Calculated properties

Q: What does PBE give for WSO6 in P4mm?
A: The calculated density is 5.110 g cm⁻³, the average nearest-neighbour interatomic distance is 1.611 Å, the unit-cell parameter a is 4.872 Å, the c is 4.270 Å and the average nearest-neighbor distance at the 3-coordinate S site is 1.566 Å.

Task: estimate the PBE result for TiVO4 in P2_1/c.
Answer: unit-cell parameter a 5.458 Å, b 4.614 Å, c 5.455 Å, calculated density 4.359 g cm⁻³, average nearest-neighbour interatomic distance 1.925 Å and conventional-cell β 115.4 deg

Task: estimate the PBEsol result for CaMg3H8 in Immm (at 1.5 GPa).
Answer: longest H bond length in the first coordination shell 2.347 Å and relative volume change -3.099 %

Task: estimate the PBE result for Sn4Ge3C in P-43m (at 3 GPa).
Answer: unit-cell parameter a 5.839 Å, calculated density 5.879 g cm⁻³, average nearest-neighbour interatomic distance 2.411 Å, distance from germanium to the closest atom in its first coordination shell 2.619 Å, longest Ge bond length in the first coordination shell 2.619 Å and relative volume change -4.734 %

Q: What does PBE give for frankdicksonite (BaF2) (-1% biaxial strain in the (110) plane)?
A: The static k value is 8.1.
As measured, unstrained BaF2 (Fm-3m) has a static permittivity of 7.34.

Q: What does PBE give for ordered In0.2Sc0.8N in I4/m (remark: doubtful: it includes the strain energy of another functional's geometry)?
A: The E_form is -1.45 eV atom⁻¹.

Task: estimate the PET-OMAD-S (machine-learned potential) result for CuPt-ordered In0.5Ga0.5As in R3m (+1% biaxial strain in the (0001) plane).
Answer: E_strain 1.840 meV/atom and average in-plane normal stress (+ tensile, − compressive) 1.164 GPa

Task: estimate the HSE06@PBE result for rock-salt KCl in Fm-3m.
Answer: calculated band gap E_g 6.33 eV
As measured, KCl (Fm-3m) has a band gap of 8.7 eV (single crystal, direct).

Task: estimate the LDA result for Ga3BP3Sb in Pmm2.
Answer: mean atomic volume 19.0 Å3/atom

Task: estimate the vdW-DF result for GeSi2C2 in R3m.
Answer: mean atomic volume 14.7 Å3/atom

Task: estimate the LDA result for FeAg in R-3m (+1.6% biaxial strain in the (10-10) plane, other dimensions held).
Answer: calculated band gap E_g 0.00 eV

Q: What does PBE give for Si6CSn5 in Cm (-1.2% uniaxial strain along [100])?
A: The longest Sn bond length in the first coordination shell is 3.279 Å and the average transverse strain is 0.329 %.

Q: What does LDA give for Mg2ZnO3 in P-3m1 (-1.2% biaxial strain in the (0001) plane)?
A: The strain along the (0001) plane normal is 0.674 %.

Task: estimate the PBEsol result for alpha-NaAlO2 (-0.5% uniaxial strain along [1-100]).
Answer: mean atomic volume 9.4 Å3/atom

Task: estimate the r2SCAN result for MgCdZnTe3 in P3m1 (+1% biaxial strain in the (0001) plane).
Answer: conduction-band effective mass 0.14 m_0

Task: estimate the PBE result for ZrTi3O8 in Cm (-2% biaxial strain in the (100) plane).
Answer: unit-cell parameter a 12.77 Å, b 3.750 Å, c 6.598 Å, calculated density 3.970 g cm⁻³, average nearest-neighbour interatomic distance 1.879 Å and distance from oxygen to the closest atom in its first coordination shell 1.746 Å

Q: What does PBE give for Ni3Pd in Fm-3m (at 8 GPa)?
A: The mean atomic volume is 11.7 Å3/atom.

Task: estimate the LDA result for CdMnSe2 in Cm (-0.8% biaxial strain in the (010) plane).
Answer: maximum spin magnetic moment on a single atom 4.527 Bohr magnetons

Task: estimate the SCAN result for Mn6GaSn in P-6m2 (remark: not the ground state).
Answer: average DOS within approximately ±0.2 eV of the Fermi level 0.873 states/eV per atom, spin polarization P close to the Fermi level -0.28 % and maximum spin magnetic moment on a single atom 3.173 Bohr magnetons

Q: What does PBE give for ordered PbS0.5Se0.5 in R-3m?
A: The calculated band gap E_g is 0.45 eV.
Experimentally, PbS0.5Se0.5 (alloy, Fm-3m) has a band gap of 0.33 eV (300 K).

Q: What does rev-vdW-DF2 give for CdSnSe2 in P4mm?
A: The average DOS within approximately ±0.2 eV of the Fermi level is 0.218 states/eV per atom and the average Fermi velocity is 4.435 10⁵ m/s.

Task: estimate the MACE-MPA-0 (machine-learned potential) result for HfTaB2 in P4/mmm.
Answer: Voigt–Reuss–Hill shear modulus 139.0 GPa, Young's modulus (Voigt–Reuss–Hill average) 345.1 GPa, C11 392.8 GPa, C12 210.5 GPa, C13 62.51 GPa and C33 543.3 GPa

Q: What does PBEsol give for InSn in P6_3/mmc?
A: The E_form is 0.08 eV atom⁻¹.

Q: What does SevenNet-0 (machine-learned potential) give for Pd6Si2Ge in P-62m (remark: doubtful: it relaxed to a cell whose proportions differ from the given one's by over 8%)?
A: The mean atomic volume is 15.0 Å3/atom.

Task: estimate the PBEsol result for CuInSn2O6 in Pmm2.
Answer: mean atomic volume 13.9 Å3/atom

Task: estimate the PET-OMAD-S (machine-learned potential) result for a two-dimensional structure of YInTe2Cl2 (+2.4% biaxial strain in its plane).
Answer: E_strain 5.666 meV/atom and average in-plane stress σ_2D (+ tensile, − compressive) 0.701 N/m

Q: What does PBE0@PBE give for β-Si3N4?
A: The calculated smallest direct gap is 6.666 eV.
In experiments on Si3N4 (γ, spinel, Fd-3m), the band gap is 5.05 eV.

Task: estimate the PET-OMat-S (machine-learned potential) result for ordered Hf0.75Ti0.25O2 in P-4m2 (at 12 GPa).
Answer: mean atomic volume 10.3 Å3/atom

Task: estimate the MACE-MPA-0 (machine-learned potential) result for rock-salt BaSe in Fm-3m (+2.4% biaxial strain in the (001) plane) (remark: without LO-TO splitting).
Answer: ω_max(Γ) 113 1/cm
Measurements on unstrained BaSe (Fm-3m) find a highest zone-centre phonon of 100 cm⁻¹ (infrared reflection TO mode).

Task: estimate the LDA result for BP in P6_3/mmc.
Answer: mean atomic volume 15.4 Å3/atom
Experiment gives BP (F-43m) a volume of 11.68 Å³/atom (diffraction).

Q: What does r2SCAN give for CaZn2 in P6/mmm (+1% biaxial strain in the (0001) plane) (remark: doubtful)?
A: The E_strain is 0.969 meV/atom.

Q: What does LDA give for Mg2Pb in Fm-3m (+0.75% biaxial strain in the (001) plane) (remark: doubtful: the k-mesh, or the interpolation on it, may be too coarse)?
A: The average DOS within approximately ±0.2 eV of the Fermi level is 0.120 states/eV per atom.